DFT-PBEsol gives the cesium gold sulfide Cs4Au6S5 in P31m, #157 a lattice constant a of 10.24 Å and a lattice constant c of 5.327 Å. In experiments on it, a = 10.243, c = 5.29 Å (diffraction).
PET-OMat-S (machine-learned potential) gives the (010) surface of HfPtSi in Pnma (7.8 Å film) a surface energy of 2.13 J/m².
SCAN gives In5AlN4AsP in Cm (remark: doubtful: it includes the strain energy of another functional's geometry) an energy of mixing from In5AlN4P2 and In5AlN4As2 in the Cm structure of -0.585 meV/atom.
SevenNet-0 (machine-learned potential) gives a neutral O vacancy (next to 3 Ga and 1 Zn) in Zn2InGa3O8 in R-3m (28-atom cell, from the pure elements) a defect formation energy of 5.23 eV.